Computed values

rev-vdW-DF2 run on PdSeS [P2_1/c, no. 14], under biaxial strain of +1% in the (001) plane finished: atomic volume = 20.5 Å3/atom
DFT-r2SCAN run on cinnabar-type CdTe, under biaxial strain of +1.5% in the (0001) plane finished: atomic volume = 31.9 Å3/atom; vs experimental value: unstrained CdTe (F-43m): volume = 34.01 Å³/atom (diffraction)
DFT-PBE run on YCrO3 [R-3c] finished: atomic volume = 11.1 Å3/atom
DFT-PBEsol run on ordered GeS0.4Se0.6 [Immm, no. 71], pressure: 0.5 GPa finished: atomic volume = 20.3 Å3/atom
vdW-DF-cx run on NbTi3O8 [P2/m, no. 10], +2% biaxial strain parallel to (010), zero out-of-plane strain (remark: doubtful) finished: density of states N(E) averaged over approximately E_F ± 0.4 eV = 0.317 states/eV per atom
DFT-PBEsol run on Mg2CdZn3O6 [Cm] finished: m_e* = 0.21 m_e
DFT-PBE run on ordered Ge0.5Si0.5O2 [Cmmm, no. 65] (remark: without LO-TO splitting) finished: highest Γ-point phonon frequency = 851 1/cm
optB88-vdW run on ordered Ta0.25Nb0.75N [R-3m, no. 166] (remark: doubtful: it includes the strain energy of another functional's geometry) finished: heat of formation = -1.15 eV/atom
DFT-PBEsol run on NbNiAl2 [I-4m2, no. 119] finished: atomic volume = 14.4 Å3/atom
DFT-PBE run on ordered Sn0.5Ge0.5F4, 2D sheet, at the lattice parameters of TiSnF8 finished: mean nearest-neighbor separation = 1.859 Å, thickness between the outermost atoms = 3.790 Å, mean Ge-site bond distance (CN = 6) = 1.865 Å
r2SCANh run on tiemannite (HgSe), under biaxial strain of -1.2% in the (111) plane finished: theoretical band gap = 0.00 eV; vs experimental value: unstrained HgSe (F-43m): band gap = 0.0 eV (zero-gap material)
SevenNet-0 (machine-learned potential) run on Ag4HfSe2S2 [P-42_1m, no. 113] finished: shear modulus (VRH average) = 9.09 GPa, Young's modulus E in the Hill approximation = 25.25 GPa, single-crystal elastic constant C11 = 64.04 GPa, single-crystal elastic constant C12 = 32.80 GPa, single-crystal elastic constant C13 = 29.27 GPa, single-crystal elastic constant C33 = 42.47 GPa
DFT-r2SCAN run on In3Ga3Al2N8 [Cm, no. 8], under biaxial strain of -1.5% in the (100) plane finished: theoretical E_g^dir = 1.081 eV
DFT-r2SCAN run on LaYSc2O6 [Cm], +2.25% uniaxial strain along [100] finished: theoretical band gap = 3.84 eV
rev-vdW-DF2 run on Ru2NbVN4 [Cm, no. 8] finished: density of states N(E) averaged over approximately E_F ± 0.2 eV = 0.523 states/eV per atom
DFT-PBE run on 4H-Ge finished: atomic volume = 24.0 Å3/atom; vs experimental value: Ge (Fd-3m): volume = 22.63 Å³/atom (diffraction)